Simulation summary

Formula	Space group	System	Functional	Remark	Result	measured
VCoNiSi₃	R3m	neutral vanadium vacancy (Vac_V) (4-fold site), 36-atom cell, chemical potentials of the pure elements	r2SCAN meta-GGA	-	E_f 1.84 eV	-
AlN	F-43m	neutral Al vacancy, 54-atom cell	DFT (PBE)	-	net spin magnetisation per cell 3 μ_B; maximum site-projected spin moment 0.438 μ_B	-
Li₂TaNbO₆	R3	neutral Li vacancy (V_Li) (site 1 of 2), 40-atom cell, chemical potentials of the pure elements	DFT (PBEsol)	doubtful: it includes the strain energy of another functional's geometry	E_f 5.18 eV	-
ScAg₂	-	(001)-oriented slab, approximately 14 Å thick, with Cu on the outermost Ag sites	DFT (PBEsol)	-	electronic DOS in a window of about ±0.2 eV centered on the Fermi energy 0.776 states/eV per atom	-
Al₃PAs₂	P3m1	(112̄0) surface plane, thickness t = 9.9 Å	r²SCAN+D3(BJ)	-	electron affinity χ 4.60 eV	-
Na3TaSb2O9	P-3m1	-	DFT-LDA	-	ρ 5.935 g/cm3; ⟨d_NN⟩ 2.110 Å; a 5.520 Å; unit-cell edge length c 6.759 Å; mean Ta–neighbor distance (6 nearest neighbors) 1.953 Å; mean Sb–neighbor distance (6 nearest neighbors) 1.950 Å	-
Li₂Sn₅	P4/mbm	-	DFT (PBEsol)	-	atomic volume 23.0 Å³/atom	volume 23.56 Å³/atom (diffraction)
rutile titanium dioxide	-	-	DFT-LDA	-	atomic volume 10.1 Å³/atom	volume 10.38 Å³/atom (diffraction)
ordered RhSi₀.₅Ge₀.₅	Pmc2₁	-	DFT (PBEsol)	-	electronic DOS in a window of about ±0.2 eV centered on the Fermi energy 0.349 states/eV per atom	-
RuCoNi₂Si₈	P4/mmm	-	DFT (PBE)	-	a 5.524 Å; unit-cell edge length c 5.379 Å	-
TiMo	Cmmm	(010) surface, 11.7 Å film	DFT (PBE)	-	⟨d_NN⟩ 2.680 Å; distance between the top and bottom atomic planes of the slab 9.316 Å; closest atom–atom distance 2.676 Å	-
AlAs	-	(110) film, about 12 Å thick, with P for the outermost As	PBE0@PBE	-	electron affinity χ 3.82 eV	-
SnGeSi	C2/m	(100) surface plane, H-capped slab of thickness 6.2 Å	DFT (PBEsol)	-	VBM depth below vacuum 4.68 eV	-
ordered Mg₀.₂Zn₀.₈Te	Cm	neutral Zn vacancy (V_Zn) (site 3 of 4), 30-atom cell, chemical potentials of the pure elements	PBE+D3	doubtful: it includes the strain energy of another functional's geometry	E_f 1.88 eV	-
MoSeTe	P6₃mc	2D sheet, 2 ML	DFT-LDA	-	cleavage energy 0.28 J m⁻²	-
W	Im-3m	(110) surface, 11.3 Å film	DFT (PBE)	-	electronic DOS in a window of about ±0.2 eV centered on the Fermi energy 0.689 states/eV per atom	-
V₂NbC₃	P3̄m1	-	rev-vdW-DF2	-	electronic DOS in a window of about ±0.4 eV centered on the Fermi energy 0.525 states/eV per atom	-
Mn₄Al₁₁	P1̄	Ti substitutional on Mn (Ti_Mn) (site 1 of 2), site fraction 1/8	DFT (PBE)	-	a 5.018 Å; lattice constant b 5.115 Å; unit-cell edge length c 8.883 Å; mean dopant-site bond length (CN = 10) 2.713 Å; per-atom volume change ΔV/V_0 2.376 %	-
Al5PAs4	R3m	-	PET-MAD-S 1.6 (machine-learned potential)	-	bulk modulus B_0 70 GPa	-
wilkmanite (Ni3Se4)	C2/m	-	DFT (PBEsol)	doubtful: it includes the strain energy of another functional's geometry	formation enthalpy -0.24 eV per atom	-
ordered GaTe₀.₅Se₀.₅	P3̄m1	neutral Ga vacancy (V_Ga) (next to 1 Ga and 3 Te), 32-site supercell	optB88-vdW	doubtful: the moment doesn't fit the electron count, so bands are partly filled on this k-mesh	net spin magnetisation per cell 0.556 μ_B; maximum site-projected spin moment 0.105 μ_B	-
Pt₂NiCuAl₅	P3m1	(112̄0) surface plane, thickness t = 8.1 Å	r2SCAN meta-GGA	-	work function φ 4.57 eV	-
NaAgCl₂	P2/m	neutral Na vacancy (V_Na) (site 2 of 2), 24-atom cell, chemical potentials of the pure elements	DFT (PBE)	-	E_f 3.52 eV	-
Sn₂Ge₃Se₂Te₃	Cm	-	HSE06 hybrid DFT	doubtful: the step to a band edge, which was taken from another method's bands, may not hold here	calculated energy band gap 0.00 eV	-